Simulation summary

Task: estimate the GFN1-xTB (tight binding) result for B1 PbTe.
Answer: atomic volume 30.2 Å^3/atom
When PbTe (Fm-3m) is measured, the volume is 33.61 Å³/atom (298 K, diffraction).

Task: estimate the GGA-PBEsol result for c-BN (at 4 GPa).
Answer: atomic volume 5.8 Å^3/atom
Experimentally, BN (F-43m) at ambient pressure has a volume of 5.91 Å³/atom (diffraction).

Q: What does GGA-PBEsol give for Cr3Si-type Nb₃Sb?
A: The atomic volume is 17.9 Å^3/atom.
Measurements on it find a volume of 18.24 Å³/atom (diffraction).

Task: estimate the GGA-PBEsol result for half-Heusler LiInGe.
Answer: atomic volume 20.7 Å^3/atom

Task: estimate the r²SCAN result for TaNbMo₂ (P2/m, monoclinic).
Answer: atomic volume 16.7 Å^3/atom

Q: What does vdW-DF-cx give for half-Heusler ScNiSb (F-43m) (+1.5% biaxial strain in the (001) plane)?
A: The atomic volume is 19.0 Å^3/atom.

Task: estimate the r²SCAN result for Rh.
Answer: atomic volume 13.8 Å^3/atom
In the lab, it shows a volume of 13.75 Å³/atom (diffraction).

Task: estimate the GGA-PBEsol result for SrAlGeH (P3m1, trigonal).
Answer: atomic volume 18.7 Å^3/atom

Task: estimate the vdW-DF-C09 result for BaHgO₂ (R3̄m, rhombohedral).
Answer: atomic volume 22.7 Å^3/atom
Measurements on BaHgO2 (P6322) find a volume of 20.59 Å³/atom (diffraction).

Q: What does GGA-PBEsol give for AlAs?
A: The atomic volume is 23.0 Å^3/atom.
In the lab, AlAs (F-43m) shows a volume of 22.67 Å³/atom (diffraction).

Q: What does MACE-MPA-0 (machine-learned potential) give for RuGe2 (I4/mmm)?
A: The atomic volume is 15.3 Å^3/atom.

Q: What does GGA-PBEsol give for HfSiC₂ (P4̄m2, tetragonal) (+2% biaxial strain in the (001) plane)?
A: The atomic volume is 13.2 Å^3/atom.